Simulation summary

We ran DFT-PBEsol on hexagonal tantalum niobium vanadium nitride Ta4NbVN6 [P-6, hexagonal] and found that its average DOS within approximately ±0.4 eV of the Fermi level is 0.194 states/eV per atom.
Experimentally, Nb2SnO6 (C2/c) at ambient pressure has a volume of 12.87 Å³/atom (diffraction). When trigonal niobium tin oxide Nb2SnO6 [P-3m1, trigonal] (at p = 2 GPa) is calculated with DFT-r2SCAN, the volume is 11.3 Å3/atom.
When Al2MoO6 [P42/mnm] is calculated with WC, the E_f is -2.55 eV per atom.
We ran r2SCAN+SOC on rhombohedral gold indium telluride AuInTe2 [R-3m, rhombohedral] and found that its E_f is -0.18 eV per atom.
We ran PBEsol+SOC on monoclinic tantalum vanadium molybdenum silicide TaVMoSi6 [P2, monoclinic] (at p = 1.5 GPa) and found that its average DOS within approximately ±0.2 eV of the Fermi level is 0.405 states/eV per atom.
We ran PET-OMat-S (machine-learned potential) on ZrC [P63/mmc] (at 10 GPa) (remark: without LO-TO splitting) and found that its highest Γ-point phonon frequency is 625 cm^-1.
When tetragonal Mg5 S2 Se2 Te1 [I4mm, tetragonal] is calculated with DFT-PBEsol, the volume is 20.4 Å3/atom.
We ran HSE06@PBE on orthorhombic lithium indium oxide LiInO2 [Cmmm, orthorhombic] and found that its computed direct gap E_g,dir is 2.782 eV.
We ran PBEsol+SOC on an isolated sheet of Ga1 Nb1 Se2 Te2 (remark: doubtful) and found that its workfunction is 5.05 eV.
We ran revPBE+D3(BJ) on monoclinic Al1 B2 N2 Sb1 [Cm, monoclinic] (remark: doubtful: it relaxed to a cell whose proportions differ from the given one's by over 8%) and found that its E_f is -0.34 eV per atom.
When trigonal ruthenium zirconium molybdenum nitride RuZrMo4N6 [P3m1, trigonal] (under uniaxial strain of -2% in the [1-100] direction) is calculated with DFT-PBE, the lattice parameter c is 17.11 Å, the crystallographic density D_x is 8.870 g cm⁻³, the mean NN distance is 2.148 Å, the d_min(Ru–first shell) is 2.081 Å, the maximum distance from Ru to its first-shell neighbors is 2.248 Å and the average transverse strain is 0.551 %.
When orthorhombic NiCdGa4Bi4 intermetallic [C222, orthorhombic] (at p = 3 GPa) is calculated with DFT-PBEsol, the computed E_gap is 0.00 eV.
We ran DFT-HSE06 on an isolated sheet of C1 Ge1 S1 Si1 and found that its computed E_gap is 1.02 eV.
When tetragonal Ge1 Hf1 O4 [P-42_1m, tetragonal] is calculated with PW91, the hole eff. mass (directional harmonic avg.) is 1.909 m_e.
When rhombohedral tantalum niobium nitride Ta5NbN6 [R3, rhombohedral] (at p = 9 GPa) is calculated with MACE-MPA-0 (machine-learned potential) (remark: doubtful: it relaxed to a cell whose proportions differ from the given one's by over 8%), the volume is 12.2 Å3/atom.
When tetragonal Ni3Pt2Mn intermetallic [P4/mmm, tetragonal] is calculated with WC, the average DOS within approximately ±0.2 eV of the Fermi level is 1.219 states/eV per atom, the spin polarization P close to the Fermi level is -23.68 % and the max. atomic spin moment m_s is 3.472 μ_B.